Within HSE06@PBE, Sr2HfZrO6 (Pmma) is found to have a theoretical band gap Eg of 5.7 eV. Within PBEsol, Mo₆WC₇ (#187) (at p = 6 GPa) is found to have a volumetric strain of -1.540 %. Within PBE, WC-type NbN is found to have a DOS within ~0.2 eV of EF of 0.113 states/eV per atom, a G_VRH of 213.4 GPa, a Young's modulus (Voigt–Reuss–Hill average) of 521.8 GPa, a c11 of 566.1 GPa, a c12 of 204.0 GPa and a c13 of 132.2 GPa. As measured, NbN (hexagonal epsilon-NbN, P63/mmc) has a shear modulus of 200.5 GPa (ceramic, 300 K, ultrasonic interferometry). As measured, NbN (hexagonal) has a Young's modulus of 480 GPa. FePO₃ (#160) ((0001) biaxial strain, ε = -1.5%) was studied in PBEsol, where its highest spin magnetic moment among all atomic sites equals 3.730 Bohr magnetons and its average in-plane stress (tensile positive) equals -3.847 GPa. Within PBE0, rhodochrosite (MnCO₃) (#167) is found to have a total magnetic moment per atom of 0.0 μB/atom. Within MACE-MPA-0 (machine-learned potential), ZrPCl (#115) is found to have a V/N of 23 Å^3/atom. ordered HgTe₀.₇₅Se₀.₂₅ (#215) ([110] axis strained uniaxially by +1.6%) was studied in LDA, where its D_calc equals 8.111 g cm⁻³, its mean nearest-neighbor separation equals 2.716 Å, its distance from selenium to the closest atom in its first coordination shell equals 2.672 Å, its distance from Se to its farthest first-shell neighbor equals 2.677 Å and its average strain perpendicular to the loading direction equals -0.592 %. ZnNi₃C (#221) was studied in rSCAN, where its theoretical band gap Eg equals 0.0 eV. Within PBEsol, Al2GaP2As (P3m1) (+2% uniaxial strain along [11-20]) is found to have a theoretical direct band gap of 1.346 eV. Within PBE, LuI₂ (#225) is found to have a DOS within ~0.2 eV of EF of 0.796 states/eV per atom and a Fermi-surface average of vF of 4.229 10⁵ m/s. La2NiSi6 (Amm2) was studied in PBEsol, where its DOS within ~0.2 eV of EF equals 0.354 states/eV per atom. Within PET-OMAD-S+D3(BJ) (machine-learned potential), InGa3Se3S (P3m1) (-1% biaxial strain in the (0001) plane) is found to have a V/N of 23 Å^3/atom.